DFT results

| Crystal | Space group | System | Method | Result | experiment |
|---|---|---|---|---|---|
| Fe-Co-Mn-Ni compound Fe5Co2MnNi2 | P4/mmm | uniaxial ε_[100] = -3%, ε⊥ = 0 | DFT (PBEsol) | average DOS within approximately ±0.2 eV of the Fermi level 1.282 states/eV per atom; spin polarization around the Fermi energy -43.72 %; maximum local spin moment 2.619 Bohr magnetons; axial stress under uniaxial loading (tensile positive) -6.826 GPa | - |
| ST12 Ge | - | ε_[110] = -0.75%, uniaxial | DFT (PBE) | lattice parameter along the a axis 6.003 angstrom; lattice constant c 7.176 angstrom; calculated density 5.598 g/cm3; average nearest-neighbor distance ⟨dNN⟩ 2.519 angstrom; smallest first-neighbour distance of germanium 2.518 angstrom; longest Ge–neighbour distance in the first coordination sphere 2.550 angstrom | Ge (γ, tP12, P43212): density 5880 kg/m³ (metastable, decompressed from high pressure); unstrained Ge (st12, P43212): a = 5.93, c = 6.98 Å |
| Ga2AlP3 | Cm | - | DFT (PBEsol) | calculated density 3.551 g/cm3; average nearest-neighbor distance ⟨dNN⟩ 2.355 angstrom; lattice parameter along the a axis 19.95 angstrom; b 3.843 angstrom; lattice constant c 6.326 angstrom; lattice parameter β (conventional cell) 90.01 deg | - |
| ordered Ta0.4Nb0.6N | C2/m | P = 12 GPa | DFT (PBEsol) | average DOS within approximately ±0.2 eV of the Fermi level 0.363 states/eV per atom | - |
| ordered Ge0.25Si0.75C | P3m1 | - | DFT (PBE) | theoretical direct gap Eg,dir 3.308 eV | - |
| VF2Cl | P4/mmm | +0.5% isotropic strain within the (110) plane | DFT (PBE) | average DOS within approximately ±0.2 eV of the Fermi level 0.860 states/eV per atom; mean Fermi velocity ⟨vF⟩ 1.645 10⁵ m/s; spin polarization around the Fermi energy 100 %; maximum local spin moment 1.807 Bohr magnetons; elastic strain energy 0.855 meV atom⁻¹; average of the two in-plane principal stresses (tension taken as positive) 0.673 GPa | - |
| bismuth antimonide (BiSb) | R3m | ε_[0001] = +3%, uniaxial | DFT (PBEsol) | cell volume per atom 34.3 A^3/atom | - |
| TeO3 | R-3c | -3% isotropic strain within the (0001) plane | SevenNet-0 (machine-learned potential) | elastic strain energy 7.644 meV atom⁻¹; average of the two in-plane principal stresses (tension taken as positive) -3.677 GPa | - |
| Y-Ga compound YGa3 | Pm-3m | - | SCAN | heat of formation -0.61 eV per atom | - |
| Pd | Fm-3m | - | DFT (PBE) | average DOS within approximately ±0.2 eV of the Fermi level 2.252 states/eV per atom; mean Fermi velocity ⟨vF⟩ 2.745 10⁵ m/s | - |
| Ge2SiN4 | Fd-3m | - | MACE-MPA-0 (machine-learned potential) | cell volume per atom 9.6 A^3/atom | - |
| tantalum arsenide (Ta3As5) | Pmmm | - | optB86b-vdW | theoretical band-gap energy 0.00 eV | - |
| Ba3ZrTi2O9 | P4/mmm | +0.5% biaxial strain in the (001) plane | DFT (PBEsol) | theoretical band-gap energy 1.76 eV | - |
| In5P2As3 | Imm2 | - | PET-MAD-S 1.6+D3(BJ) (machine-learned potential) | cell volume per atom 26.9 A^3/atom | - |
| ScSnSe2I | I-4m2 | ε_[001] = +2%, uniaxial | revPBE | theoretical direct gap Eg,dir 0.828 eV | - |
| rubidium lanthanum tin sulfide (RbLaSn2S6) | P4/mmm | - | SevenNet-l3i5 (machine-learned potential) | cell volume per atom 25.5 A^3/atom | - |
| AuInAsBr | P3m1 | fixed AuInAsI cell | PBEsol+D3 | average DOS within approximately ±0.2 eV of the Fermi level 0.569 states/eV per atom; mean Fermi velocity ⟨vF⟩ 3.140 10⁵ m/s | - |
| ordered Ge0.5Si2.5N4 | Pm | -1% isotropic strain within the (001) plane | PET-OMAD-S+D3(BJ) (machine-learned potential) | elastic strain energy 2.858 meV atom⁻¹; average of the two in-plane principal stresses (tension taken as positive) -4.312 GPa | - |
| Li2TiGeO5 | P4/nmm | P = 15 GPa | HSE06 hybrid DFT | theoretical band-gap energy 5.60 eV | - |
| TiSSe | - | nanosheet | DFT (PBE) | average DOS within approximately ±0.2 eV of the Fermi level 0.227 states/eV per atom; mean in-plane stiffness (2D Young's modulus) 65.46 N/m | - |
| SnSi2C3 | P3m1 | - | DFT (PBEsol) | bulk modulus B 185 GPa | - |
| rocksalt MgO | - | ε_[111] = -1.6%, uniaxial | DFT-LDA | elastic strain energy 2.757 meV atom⁻¹; axial stress under uniaxial loading (tensile positive) -5.741 GPa | - |
| aluminum oxide (Al2O3) | R-3 | ε_[0001] = -1%, uniaxial | MACE-MPA-0+D3(BJ) (machine-learned potential) | cell volume per atom 8.9 A^3/atom | unstrained Al2O3 (R-3c): volume 8.47 Å³/atom (300 K, diffraction) |
| B20 CoSi | P213 | - | DFT (PBE) | cell volume per atom 10.8 A^3/atom | - |
| NaLi2CuZrSe4 | P-42m | - | rVV10 | theoretical direct gap Eg,dir 2.267 eV | - |
| tantalum vanadium selenide (TaVSe5) | I4mm | P = 0.5 GPa | DFT (PBEsol) | average DOS within approximately ±0.2 eV of the Fermi level 0.661 states/eV per atom | - |
| příbramite (CuSbSe2) | Pnma | +1.2% isotropic strain within the (010) plane | DFT (PBE) | lattice parameter along the a axis 6.543 angstrom; b 4.018 angstrom; lattice constant c 15.20 angstrom; calculated density 5.705 g/cm3; average nearest-neighbor distance ⟨dNN⟩ 2.486 angstrom; smallest first-neighbour distance of selenium 2.428 angstrom | - |
| Pt2ZrTiS8 | - | sheet | HSEsol | theoretical band-gap energy 1.35 eV | - |
| InGaTe2 | P4/mmm | - | DFT-LDA | heat of formation -0.24 eV per atom | - |
| Nb2CN | Pmmn | ε_[001] = -2%, uniaxial | PET-OMat-S (machine-learned potential) | cell volume per atom 11.2 A^3/atom | - |
| WCrSiN | Pmm2 | - | DFT (PBE) | cell volume per atom 11.9 A^3/atom | - |
| ordered Ta0.5Nb0.5Si | R-3m | - | DFT (PBEsol) | heat of formation -0.17 eV per atom | - |